Calculations on vysotskite (PdS) (at 3 GPa) with r²SCAN yield a ΔV/V of -2.233 %. Calculations on monoclinic Bi₂Cr₄O₉F₂ [C2/m, #12] with r²SCAN yield a magnetic moment per atom of 0.6 μB per atom. Calculations on tetragonal RbCsClI [P4mm, #99] (-2.4% equibiaxial strain in (001)) with PBEsol yield an E(ε) − E(0) of 5.593 meV atom⁻¹ and an average in-plane stress (σxx + σyy)/2 (tensile > 0) of -0.790 GPa. With PBEsol, we obtain for rhombohedral CuGaCr₂Se₆ (copper gallium chromium selenide) [R3, #146] a magnetic moment per atom of 0.4 μB per atom. Calculations on hexagonal NbRuCN [P6̄m2, #187] with WC yield a mean density of states in a window of roughly ±0.2 eV centred on EF of 0.757 states/eV per atom and an average vF of 3.796 10⁵ m/s. Calculations on a 2D slab of GeSc₂Te₄ with PBEsol yield an avg. NN distance rNN of 2.862 Å, a thickness t measured between outermost atomic centres of 10.27 Å, an a of 4.102 Å and a mean distance d_avg of the 6 nearest atoms from the Sc site of 2.922 Å. Calculations on GaSb (gallium antimonide) with SevenNet-0 (machine-learned potential) yield an average volume per atom of 30 A^3/atom. With GLLB-SC, we obtain for GaTaO4 [Cmc21] (-1% biaxial strain in the (010) plane) a calculated bandgap of 4.3 eV. In experiments on unstrained GaTaO4 (P2/c), the band gap is 4.61 eV (powder, diffuse reflectance). Calculations on zinc-blende SiGe with PBEsol yield an isotropic shear modulus μ (Hill approximation) of 57.03 GPa, a VRH Young's modulus of 138.5 GPa, a C11 of 137.7 GPa, a C12 of 52.51 GPa and a C44 of 69.33 GPa. Calculations on SnGeSSe [Pm] with rVV10 yield a conduction-band effective mass of 0.32 m_e. With rSCAN, we obtain for tetragonal Cs₂SnPbI₆ (cesium tin lead iodide) [P4/mmm, #123] (remark: doubtful: it includes the strain energy of another functional's geometry) a ΔHf of -1.2 eV/atom. With r²SCAN, we obtain for Au3Si [Fm-3m] (remark: without LO-TO splitting) a top zone-centre optical mode of 113 cm-1.